Computed values

compound; space group; case; method; remark; result; measured
Sc3Zr3MnSb2; P-62m; -; vdW-DF2; -; DOS near E_F (about ±0.2 eV) 1.340 states/eV per atom; -
ordered Hg0.4Zn0.6Te; R3m; -; PET-MAD-S 1.6 (machine-learned potential); without LO-TO splitting; highest Γ-point phonon frequency 193 cm^-1; -
C10F4N4S4; P2_1/c; constrained to the C10H4N4S4 lattice; r2SCAN+D3(BJ); doubtful; hole eff. mass (directional harmonic avg.) 2.757 mₑ; -
Ba2LaBiO6; R-3; -; MACE-MPA-0+D3(BJ) (machine-learned potential); doubtful: the cell is unstable against strain in DFT; "C44 32.24 GPa; Poisson's ratio (Voigt–Reuss–Hill average) 0.365; longitudinal sound velocity v_l (polycrystalline) 4.678 km s⁻¹; transverse sound velocity v_t of the polycrystalline aggregate 2.160 km s⁻¹; θ_D from the mean sound velocity 280.4 K"; -
Li2AgF3; P-3m1; at a pressure of 1.5 GPa; HSE06; -; "E_onset (α = 10 μm⁻¹) 5.651 eV; reflectance (589 nm) 4.900 %; real refractive index (589 nm) 1.569; k (589 nm) 0.000; real refractive index (193 nm) 1.769; k (193 nm) 0.420"; -
Ga7P2As3Sb2; Cm; -; r2SCAN-L; -; "hole eff. mass (directional harmonic avg.) 0.238 mₑ; median energy of optical excitations 3.780 eV"; -
Sc3SnO2; P6_3/mmc; -; SevenNet-l3i5 (machine-learned potential); -; volume per atom 15.6 Å3/atom; -
BeAg2GeTe3S; P1; constrained to the BeAg2SnTe3S lattice; r2SCANh; -; theoretical bandgap energy 1.31 eV; -
CdZn2SeTe2; P3m1; -0.75% [11-20] uniaxial strain; Stillinger-Weber (force field); -; "elastic strain energy 0.291 meV/atom; σ_uniaxial (tensile > 0) -0.453 GPa"; -
C11H8BrN3O; P-1; at a pressure of 3 GPa; rVV10; -; theoretical smallest direct gap 1.966 eV; -
ZrPd5Ag2; I4/mmm; -; EAM (force field); -; minimum optical phonon frequency ω_min at the Γ point (imaginary modes negative) 81.86 cm^-1; -
ScTiPbN; P-3m1; ordered P-3m1 structure with 17% unlike-atom pairs; PBEsol; -; volume per atom 15.9 Å3/atom; -
LiCo2SbSe4; I-42m; (001) in-plane biaxial strain of -0.5%; r²SCAN; -; ε_zz (z normal to the (001) plane) 0.664 %; -
Pd2AuTe6; P-31m; -; HSE06; doubtful: it includes the strain energy of another functional's geometry; enthalpy of formation -0.27 eV atom⁻¹; -
BaCaSbBr; R-3m; -; PBEsol; -; static relative permittivity 11.1; -
CaInSbSe; R3m; -; HSE06; -; theoretical smallest direct gap 1.251 eV; -
ordered In0.625Al0.375P0.125Sb0.875; Pmm2; -; r²SCAN; -; electron band mass 0.06 mₑ; -
K3CuS2; I4_1/amd; -; LDA; doubtful: it includes the strain energy of another functional's geometry; enthalpy of formation -1.05 eV atom⁻¹; -
Mg2SnSiN4; I-4; -; r²SCAN; -; static relative permittivity 8.9; -
Ta2W3C2N3; P3m1; -; r²SCAN; -; DOS near E_F (about ±0.2 eV) 0.192 states/eV per atom; -
Ni8AgAu; P2/m; -; PBEsol+SOC; -; theoretical bandgap energy 0.00 eV; -
BaMnNiP2; I-4m2; strained +3% in shear between [001] and [100]; r²SCAN; -; "DOS near E_F (about ±0.2 eV) 0.406 states/eV per atom; elastic strain energy 2.693 meV/atom; σ_shear 1.579 GPa"; -
MgPdAu6; I4/mmm; (001) in-plane biaxial strain of -1.6%; r²SCAN; -; "DOS near E_F (about ±0.2 eV) 0.279 states/eV per atom; mean in-plane normal stress in the tension-positive convention -1.587 GPa"; -
zinc-blende CaAs; -; -; LDA; -; volume per atom 35.1 Å3/atom; CaAs (P-62m): volume 26.39 Å³/atom (diffraction)